Simulation summary

According to Boltzmann equation in r2SCAN, wadsleyite (dimagnesium silicate) has a Wigner coherence term as a fraction of the total lattice thermal conductivity at 300 K (r2SCAN, Boltzmann transport) of 4.23 %, a lattice thermal conductivity anisotropy ratio κ_max/κ_min at 300 K (BTE, r2SCAN) of 1.37, a lattice thermal conductivity along the least conductive direction at 300 K (BTE, r2SCAN) of 17.80 W m-1 K-1, a ⟨Γ/ω⟩ (phonon BTE, r2SCAN, 300 K) of 0.79 % and a lattice thermal conductivity (κ_xx + κ_yy + κ_zz)/3 at 300 K in r2SCAN of 20.3 W m-1 K-1. As measured, Mg2SiO4 (forsterite, Pnma) has a thermal conductivity of 3 W/(m K) (ceramic, 298 K). At the r2SCAN level, Ga2GeO5 [Pnnm] shows a mass density of 4.94 g/cm3, a formation energy ΔE_cp relative to the most competing phases of 14 meV atom⁻¹ and a cohesive energy per atom of 4.94 eV per atom. When it is measured, the density is 4.98 g/cm³. At the r2SCAN level, the (10-13) Hf2Ta2Al3 surface [P6/mmm] shows an E_surf of 2.40 J/m2. According to r2SCAN, a (1 1 0) slab of Cu2CoSnS4 (copper cobalt tin sulphide) [I-42m] (remark: may be polar) has an E_surf of 0.61 J/m2. According to r2SCAN+rVV10, Mg2Pd [Fd-3m] has a plasma frequency for light polarized along a of 4.32 eV, a plasma frequency along the b axis of 4.32 eV, an ω_p,c of 4.32 eV and a plasma frequency maximized over polarization directions of 4.32 eV. According to r2SCAN, CuGa5S8 [P-42m] has a mass density of 3.85 g/cm3, a formation energy ΔE_cp relative to the most competing phases of 6 meV atom⁻¹ and a cohesive energy per atom of 3.76 eV per atom. According to r2SCAN+rVV10, AgIn3P2Te2 [P-4m2] has a mass density of 5.47 g/cm3, a formation energy ΔE_cp relative to the most competing phases of 25 meV atom⁻¹ and a cohesive energy per atom of 3.22 eV per atom. At the Eliashberg theory (on r2SCAN's linear response, with PBEsol's spin-orbit correction) level, Hf4BN3 [Pm-3m] shows a r2SCAN electronic specific heat coefficient γ, including any spin-orbit correction of 7.99 mJ/(mol K²), an anisotropic Migdal–Eliashberg critical temperature T_c (r²SCAN, SOC-corrected where applicable) of 4.9 K, an electron-phonon coupling strength of 0.62, a superconducting T_c within the isotropic approximation to Eliashberg theory of 4.3 K, a spread of the SC gap Δ(k) over the FS (r2SCAN, incl. any SOC correction) of 63 % and a clean-limit λ_L (r2SCAN, SOC-corrected where applicable) of 44 nm. According to r2SCAN+rVV10, InTaSe2 [P-6m2] has an imaginary part of the interband dielectric function averaged over 800–2500 nm of 25.3, an average C_abs/V of a small sphere in water (λ = 700–1350 nm) of 9.26 μm² per μm³ and an average C_abs/V of a small sphere in water (λ = 400–700 nm) of 17.8 μm² per μm³. According to r2SCAN, La3YO6 [Ia-3] (temperature: 300, grain: 20) has a lattice thermal conductivity along the c axis at 300 K (BTE, r2SCAN) of 6.47 W m-1 K-1. At the r2SCAN+rVV10 level, SrPb2SnTe4 [R-3m] shows a bulk elastic modulus of 43 GPa. According to r2SCAN, SrMg2P2 [P-3m1] has a ΔH_f of -1.16 eV per atom. At the r2SCAN level, TaMo4 [I4/mmm] shows a bulk elastic modulus of 261 GPa. According to r2SCAN+rVV10, MgSb3O6 [R-3] has a mass density of 5.95 g/cm3, a formation energy ΔE_cp relative to the most competing phases of 231 meV atom⁻¹, a cohesive energy per atom of 4.34 eV per atom and a density of states at the Fermi level of 0.32 per eV per atom. According to r2SCAN+U, chiolite-type K5V3F14 has a shear modulus of elasticity of 20 GPa and a Young's modulus E of 50 GPa. At the r2SCAN+rVV10 level, the (2 0 1) InSb3Se6 surface [P2_1/m] shows an E_surf of 0.27 J/m2. According to r2SCAN, the (1 0 1) La2ZnO4 surface [Pnma] has an E_surf of 0.70 J/m2. According to r2SCAN, tetragonal tungsten monoboride has a degree of current spin polarization (negative when minority-spin dominated) of 0.00 %, an ω_p,min over all directions of 4.98 eV, a plasma frequency maximized over polarization directions of 6.31 eV, a resistivity–mean free path product of 10.6 10⁻¹⁶ Ω m², a resistivity × electron MFP, best axis of 9.3 10⁻¹⁶ Ω m² and a highest ρλ among the transport axes of 14.5 10⁻¹⁶ Ω m². According to Boltzmann equation in r2SCAN+rVV10, CuIn2PSe2 [I-4m2] has a wave-like tunneling fraction of the lattice thermal conductivity at 300 K from r2SCAN with van der Waals corrections of 0.95 %, a lattice thermal conductivity anisotropy ratio κ_max/κ_min at 300 K (BTE, r2SCAN) of 1.35, a lattice thermal conductivity along the least conductive direction at 300 K (BTE, r2SCAN) of 7.69 W m-1 K-1, a mode-averaged phonon linewidth normalized by frequency at 300 K in r2SCAN with van der Waals corrections of 2.8 % and a r2SCAN BTE lattice thermal conductivity at 300 K, averaged over x, y and z of 9.46 W m-1 K-1. According to Boltzmann equation in r2SCAN, CuAu-ordered copper indium disulfide has a Wigner coherence term as a fraction of the total lattice thermal conductivity at 300 K (r2SCAN, Boltzmann transport) of 0.68 %, a maximum-to-minimum directional phonon thermal conductivity ratio at 300 K from the r²SCAN functional of 1.17, a lattice thermal conductivity along the least conductive direction at 300 K (r2SCAN) of 8.53 W m-1 K-1, a mean relative phonon linewidth at 300 K (r2SCAN) of 1.8 % and a r2SCAN BTE lattice thermal conductivity at 300 K, averaged over x, y and z of 9.49 W m-1 K-1. When CuInS2 (chalcopyrite, I-42d) is measured, the thermal conductivity is 0.037 W/(cm K). At the HSE06 level, stannite Cu2ZnSiTe4 shows a birefringence at 248 nm from the HSE06 band structure of 0.069 and a HSE06 refractive index at 248 nm of 2.80. At the Boltzmann equation in r2SCAN level, MgMnTe2 [P-4m2] shows a mean relative phonon linewidth at 300 K (r2SCAN) of 1.0 %. According to HSE06, X2-yttrium oxyorthosilicate has a V/N of 13.4 Å³/atom. When Y2SiO5 (C2/c) is measured, the volume is 13.83 Å³/atom (diffraction). According to r2SCAN+rVV10, β-niobium(V) oxynitride has a V/N of 10.7 Å³/atom. As measured, it has a volume of 10.65 Å³/atom (diffraction).